Simulation summary

PET-MAD-S 1.6 (machine-learned potential) gives tetragonal TiMoN (P4/nmm, no. 129) a lowest optical phonon frequency at Γ (imaginary shown as negative) of 151.1 cm-1.

DFT-PBEsol gives rhombohedral ordered Mg1.5Cd0.5Pd3Si (R3m, no. 160) a shear sound speed (polycrystalline) of 2.793 km s⁻¹ and a θD from elastic constants of 370.4 K.

DFT (r2SCAN) gives tetragonal ordered MgS0.2Se0.8 (I4/mmm, no. 139) (under biaxial strain of -1.5% in the (001) plane) a lattice strain Δd/d0 of the (001) planes of 0.919 %.

hybrid DFT (HSE06) gives tetragonal RbK2ReO4 (I-4, no. 82) (under biaxial strain of -1.6% in the (001) plane) a calculated band gap of 3.37 eV.

r2SCAN+D3(BJ) predicts that triclinic ordered HfS2Br0.5Cl1.5 (P1, no. 1) has a direction-averaged hole mass mh (harmonic mean) of 2.143 m0, a highest zone-center phonon frequency of the computed cell of 554.2 cm-1 and an excess enthalpy over a mechanical mixture of P-1 HfS2Br2 and P-1 HfS2Cl2 of 1.801 meV/atom.

In the lab, K3OI (Pm-3m) shows a volume of 29.49 Å³/atom (diffraction). DFT (LDA) gives antiperovskite K3OI a volume of 27.1 Å3/atom.

DFT (r2SCAN) predicts that KIrS2 (R3m) has an ε(0) of 9.5.

DFT-PBEsol predicts that tetragonal Ba2SrLa3Ca6 (I4mm, no. 107) (under biaxial strain of +3% in the (110) plane) has a calculated band gap of 0.00 eV.

DFT (LDA) gives trigonal Ba2MgSb2 (P-3m1, no. 164) a volume of 36.6 Å3/atom.

SevenNet-l3i5 (machine-learned potential) gives L12 CrNi3 (ε_[001] = -1%, uniaxial) a lowest optical phonon frequency at Γ (imaginary shown as negative) of 162.5 cm-1.

DFT (LDA) gives rhombohedral Rb3NbSe3Te (R3m, no. 160) a volume of 33.7 Å3/atom.

DFT-PBEsol gives monoclinic Mg2ZnS3 (Cc, no. 9) (remark: without LO-TO splitting) a maximum zone-center phonon frequency (no LO-TO splitting) of 352 cm-1.

DFT (r2SCAN) predicts that MgHg2MnTe4 (P-4m2) (remark: not the ground state) has a ΔHf of -0.50 eV per atom.

DFT (r2SCAN) gives Zr2TaNb5Se12 (P1) a ΔHf of -1.03 eV per atom.

DFT-PBEsol gives tetragonal CaLa2Cu (P4/mmm, no. 123) a bulk elastic modulus of 31 GPa.

r2SCAN+D3(BJ)-ATM gives trigonal RbPtO6Br (P312, no. 149) (using the RbPtO6I cell parameters) a lowest optical phonon frequency at Γ (imaginary shown as negative) of 65.20 cm-1, an average high-frequency dielectric constant of 4.998 and a directionally averaged long-wavelength refractive index of 2.236.

PET-OMat-S (machine-learned potential) predicts that orthorhombic Y3Au3Ag3Al2Ga (Imm2, no. 44) has a ΔHf of -0.54 eV per atom.

PBEsol+DMFT gives ZrNi2Hg3 (P6/mmm) a maximum dynamically screened moment of a d shell in the paramagnetic state of 0.087 μB, a maximum equal-time d-shell moment of 0.956 μB and a quasiparticle mass renormalization of 1.243.

DFT (r2SCAN) gives eta-Ti3N2 (R-3m, no. 166) a ρ of 4.997 g/cm3, an average distance from each atom to its closest neighbor of 2.137 Å, an a-axis lattice constant of 2.938 Å, a c of 22.88 Å and an average Ti-site bond length (first coordination sphere) of 2.140 Å.

MACE-MPA-0 (machine-learned potential) predicts that tetragonal CrMoNi8 (P4/m, no. 83) has a ΔHf of -0.04 eV per atom.

DFT (r2SCAN) predicts that triclinic K3ZnF6 (P-1, no. 2) (under biaxial strain of +1.5% in the (001) plane) has an a-axis lattice constant of 6.078 Å, a lattice constant b of 6.085 Å, a c of 6.122 Å, a ρ of 3.005 g/cm3, an average distance from each atom to its closest neighbor of 2.142 Å and a minimum first-shell coordination distance d_min of F of 1.931 Å.

WC gives tetragonal V3MoRu2 (P4/mmm, no. 123) a DOS within ~0.2 eV of EF of 0.980 states/eV per atom.

PET-OMAD-S (machine-learned potential) predicts that tetragonal Cu3Sc3SiSe8 (P-4, no. 81) (under biaxial strain of -2.4% in the (001) plane) has a lowest optical phonon frequency at Γ (imaginary shown as negative) of 11.67 cm-1.

hybrid DFT (HSE06) gives monoclinic Li2MgSnS4 (P2/m, no. 10) (using the Li2MgSnSe4 cell parameters) a calculated minimum direct energy gap of 1.840 eV.

rSCAN gives tetragonal AgPd2Sn (P4/mmm, no. 123) (remark: doubtful: it includes the strain energy of another functional's geometry) an excess enthalpy over a mechanical mixture of Pm-3m Pd3Sn and Pm-3m Ag3Sn of -13.24 meV/atom.

DFT (LDA) predicts that ZnZrNi2 (P4/mmm) has a volume of 13.3 Å3/atom.

HISS predicts that trigonal ordered In0.75Al0.25As0.5Sb0.5 (P3m1, no. 156) has a calculated minimum direct energy gap of 0.398 eV.

DFT (r2SCAN) predicts that BaMgCd (P-6m2) has a ρ0λ within the basal plane of 14.10 10⁻¹⁶ Ω m² and a ρλ along the c-axis of 23.37 10⁻¹⁶ Ω m².

Experiment gives CuCrO2 (R-3m) at ambient pressure a volume of 10.91 Å³/atom (diffraction). DFT-PBEsol predicts that orthorhombic copper(I) chromite (Cmcm, no. 63) (at 4.5 GPa) has a volume of 10.1 Å3/atom.

DFT (r2SCAN) gives TiMo2Al9 (Fmmm) a lowest optical phonon frequency at Γ (imaginary shown as negative) of 98.70 cm-1.

N12-SX predicts that tetragonal BiTe3 (P4/mmm, no. 123) (remark: doubtful) has a DOS within ~0.2 eV of EF of 0.451 states/eV per atom.

DFT (r2SCAN) gives ilmenite-type sodium manganese trichloride (under biaxial strain of -3% in the (11-20) plane) (remark: without LO-TO splitting) a maximum zone-center phonon frequency (no LO-TO splitting) of 261 cm-1.